SrCaSnZrO6 [F-43m]
functional: MACE-MPA-0 (machine-learned potential)
volume: 14 Å³/atom

YGaAlN3 [P3m1]
functional: GGA-PBE
volume: 11 Å³/atom

Nb3Ti2N5 [I4/mmm]
functional: PET-OMat-S (machine-learned potential)
bulk modulus: 281 GPa

sillimanite (Al2SiO5), +3% biaxial strain in the (100) plane
functional: mBJ
calculated band gap: 6.8 eV
lab value: unstrained Al2SiO5 (Pnma): band gap 9.1 eV (single crystal, XPS valence edge plus core-level electron energy loss onset)

WTeMoO9 [P-3m1], P-3m1 order with 100% unlike pairs
functional: optB86b-vdW
mean electron mass: 0.61 m_e

bcc Ag
functional: GFN1-xTB (tight binding)
volume: 19 Å³/atom
lab value: Ag (Fm-3m): volume 16.87 Å³/atom (diffraction)

NiAl [P213]
functional: r²SCAN
volume: 12 Å³/atom
lab value: NiAl (Pm-3m): volume 11.96 Å³/atom (diffraction)

WMo3N4 [P2/m], +3% uniaxial strain along [010]
functional: BLYP
density of states within about 0.2 eV of the Fermi level: 0.446 states/eV per atom

ScBAl2N4 [Pm]
functional: PET-OMat-S (machine-learned potential)
energy of formation: -1.2 eV/atom

w-AlN
functional: rSCAN
calculated band gap: 4.7 eV
lab value: band gap 6.2 eV (wurtzite, 300 K, direct)

GeMoN2F4 [Amm2]
functional: PBE+D3(BJ)
energy of formation: -1.4 eV/atom

LiNiO6I [P312]
functional: GGA-PBE
lattice constant a: 4.969 Å
lattice constant c: 4.825 Å
density: 4.644 g/cm³
mean distance to the nearest neighbour: 1.936 Å

In2SeS [P-6m2]
functional: PBE+D3(BJ)
volume: 27 Å³/atom

Sc2InBiO6 [Cm]
functional: GGA-PBEsol
remark: doubtful
hole mass (harmonic mean over directions): 1.691 m_e

SrNi2As2 [P4/nmm]
functional: GGA-PBE
remark: doubtful
density of states within about 0.2 eV of the Fermi level: 0.615 states/eV per atom

Zr3Si3N8 [R-3m]
functional: GGA-PBEsol
elastic Debye temperature: 606.2 K

Ba3Mg2Ta3Sb10 [Amm2], on the lattice of Ba3Mg2Zr3Sb10
functional: GGA-PBE
density of states within about 0.4 eV of the Fermi level: 0.697 states/eV per atom

MgSnO3 [P4mm]
functional: B3LYP
calculated band gap: 3.1 eV
lab value: MgSnO3 (phase not stated): optical gap 3.38 eV (film, direct allowed, spray-deposited from 1:1 Mg:Sn solution, annealed at 500 C, Tauc plot)

ZrTi3Si3Ge [Pm], +3.6% biaxial strain in the (001) plane
functional: r²SCAN
longest distance from Ti to its first shell of neighbours: 2.978 Å
strain normal to the (001) plane: -2.854 %

CsKH2F4 [I422], +2.4% biaxial strain in the (001) plane, other dimensions held
functional: HSE06@PBE
calculated band gap: 8.6 eV

orthorhombic CdP2
functional: r²SCAN
density: 4.134 g/cm³
mean distance to the nearest neighbour: 2.295 Å
lattice constant a: 9.936 Å
lattice constant b: 5.429 Å
lattice constant c: 5.193 Å
shortest distance from Cd to another atom: 2.554 Å
lab value: density 4.19 g/cm³ (α, single crystal, directly measured density), a = 9.9, b = 5.408, c = 5.171 Å (diffraction, on the paper's own axes)

Sc2GaN3 [P-3m1], +1% biaxial strain in the (0001) plane, other dimensions held
functional: PET-OMAD-S (machine-learned potential)
energy relative to the unstrained cell: 3.291 meV/atom
mean in-plane stress, positive in tension: 4.866 GPa

CoNiCu [P3m1], +1.5% biaxial strain in the (10-10) plane
functional: GGA-PBE
calculated band gap: 0.0 eV

TbAs [Fm-3m]
functional: GGA-PBEsol
volume: 24 Å³/atom
lab value: volume 24.69 Å³/atom (diffraction)

Zn4Se3Te [Cm]
functional: GGA-PBE
remark: doubtful: it includes the strain energy of another functional's geometry
energy of formation: -0.6 eV/atom

WRu2Co [P4/mmm]
functional: MACE-MPA-0 (machine-learned potential)
energy of formation: 0.0 eV/atom

Sr2AlTaO6 [P4/mmm], +1.5% biaxial strain in the (001) plane
functional: r²SCAN
lattice constant a: 3.991 Å
lattice constant c: 7.734 Å
density: 6.459 g/cm³
mean distance to the nearest neighbour: 2.090 Å
shortest distance from Ta to its first shell of neighbours: 1.950 Å
longest distance from Ta to its first shell of neighbours: 1.995 Å

Sr2HfTiO6 [Amm2], -3% uniaxial strain along [010], other dimensions held
functional: GGA-PBE
energy relative to the unstrained cell: 10.67 meV/atom
uniaxial stress, positive in tension: -8.419 GPa

PbGeF8 [C2/m]
functional: r²SCAN+rVV10
mean electron mass: 0.78 m_e

Mg2Cd4BeSe7 [R3m]
functional: GGA-PBEsol
hole mass (harmonic mean over directions): 0.343 m_e

HfSi2 [Fddd]
functional: r²SCAN
density: 8.137 g/cm³
mean distance to the nearest neighbour: 2.627 Å
lattice constant a: 5.027 Å
lattice constant b: 8.580 Å
lattice constant c: 8.882 Å
mean distance from the Hf site to its 10 nearest neighbours: 2.802 Å
lab value: HfSi2 (C49, Cmcm): density 8030 kg/m³, or 8.03 g/cm³

InAlPSb [Pmm2]
functional: PET-MAD-S 1.6 (machine-learned potential)
volume: 27 Å³/atom